| Formula | Symmetry | Case | experimental value | Functional | Remark | Result |
|---|---|---|---|---|---|---|
| rhombohedral LiMnO6ScW | R3 | - | - | HSE06 hybrid DFT | - | formation energy -2.53 eV per atom |
| tetragonal AgBa10F10Na9Te10 | P-4 | - | - | HSE06 hybrid DFT | - | theoretical band gap 3.36 eV |
| cubic ScTc | Pm-3m | - | - | r2SCAN meta-GGA | - | volume 16.9 Å³ per atom |
| LuAg6ScSb4S12 | R3 | (01-12) surface | - | r2SCAN+rVV10 | perhaps lowered by a distortion | surface energy 0.41 J/m² |
| monoclinic As2BaS6Sr2 | Cc | - | - | HSE06 hybrid DFT | - | theoretical least direct gap 3.05 eV |
| trigonal Al3La6LiSe14 | P3 | neutral selenium-site vacancy | - | r2SCAN meta-GGA | - | change of the net moment by a vacancy 0.00 μB |
| NaSr3Pb3Cl13 | R3 | - | - | r2SCAN meta-GGA | - | shear modulus 7 GPa; Young's modulus 19 GPa |
| tetragonal CrIr5Mn5PdRh | I4mm | - | - | r2SCAN meta-GGA | - | shear modulus 129 GPa; Young's modulus 322 GPa |
| RbLa7Sb4Te4 | R-3m | - | - | r2SCAN+rVV10 | - | density 5.95 g/cm³; energy above competing phases 23 meV/atom; cohesive energy 4.89 eV/atom; states at Fermi level 0.23 per eV per atom |
| trirutile Cr2MoO6(110) slab | - | on: anion | - | r2SCAN+U | - | adsorption energy of H on an anion -2.15 eV |
| monoclinic C7Y4 | P21/c | - | - | the study of doping limits (r2SCAN, against HSE06's band edges) | - | n-type doping limit below the conduction-band bottom -0.54 eV; p-type doping limit above the valence-band top 0.47 eV; higher doping limit 0.47 eV |
| orthorhombic AsCu2Se3 | Fdd2 | - | - | r2SCAN meta-GGA | - | density 5.46 g/cm³; energy above competing phases 60 meV/atom; cohesive energy 3.17 eV/atom; states at Fermi level 0.62 per eV per atom |
| AlB2-type B2Mn | - | - | bulk modulus = 169.9 GPa (powder, X-ray diffraction in a diamond anvil cell) | r2SCAN meta-GGA | - | bulk modulus 196 GPa |
| monoclinic Cu3PSSe3 | Cm | - | - | the study of doping limits (r2SCAN, against HSE06's band edges) | - | p-type doping limit above the valence-band top -1.04 eV; n-type doping limit below the conduction-band bottom 0.56 eV |
| monoclinic N4O12Ti(11-1) slab | P21/c | - | - | r2SCAN+rVV10 | - | surface energy 0.14 J/m² |
| WNiPd | Pmmn | (021) surface, no spin | - | r2SCAN meta-GGA | - | work function 4.96 eV |